DFT results

1. NbSi2, (0001) film, about 9 Å thick, with Mo for the outermost Nb: optB88-vdW calculated energy band gap 0.0 eV
2. TaSi2, (0001) film, about 9 Å thick, with W for the outermost Ta: PW91 calculated energy band gap 0.0 eV
3. wurtzite ZnS [P63mc], (10-10) surface, 6.6 Å film: HSE06@PBE calculated energy band gap 3.6 eV; vs expt.: bulk ZnS (2H, P63mc): band gap = 3.91 eV (2 K, gap at Gamma)
4. Fe2LaP2 [#139], (101) surface, 7.1 Å film: PBE (remark: doubtful) calculated energy band gap 0.0 eV; vs expt.: bulk Fe2LaP2 (I4/mmm): band gap = 0 eV (a metal, no gap)
5. Sn2AuPd, (10-10) film, about 15 Å thick: LDA calculated energy band gap 0.0 eV
6. thortveitite-type In2Si2O7: PW91 calculated energy band gap 2.9 eV
7. SnGeSb4Te8 [#12], sheet, 2 layers: rev-vdW-DF2 calculated energy band gap 0.4 eV
8. pyrochroite H2MnO2 [P-3m1], sheet, 3 layers: LDA+U (remark: not the ground state) calculated energy band gap 1.4 eV
9. NaBS2 [P21/c], (110) surface, 8.5 Å film: PBEsol calculated energy band gap 2.0 eV
10. GaTl2La3Mg3 [#174]: WC calculated energy band gap 0.0 eV
11. Au2Cs2Br3Cl3 [#42], (110) surface, 16.1 Å film: PBE (remark: doubtful: the k-mesh, or the interpolation on it, may be too coarse) calculated energy band gap 1.0 eV
12. MgGaAlO4 [#160], (11-20) surface, 7.9 Å film: SCAN calculated energy band gap 2.8 eV
13. Bi5SbTe9, sheet: PBEsol+D3 calculated energy band gap 0.8 eV
14. In2Ga2Te2SeS, sheet: PBE+D3(BJ) calculated energy band gap 1.2 eV
15. Cd2SSe [P3m1], (11-20) surface, 6.4 Å film: HSE06@PBE calculated energy band gap 2.6 eV
16. AlIn2P2Sb [#44], (100) surface, 10.5 Å film: HSE06@PBE calculated energy band gap 1.3 eV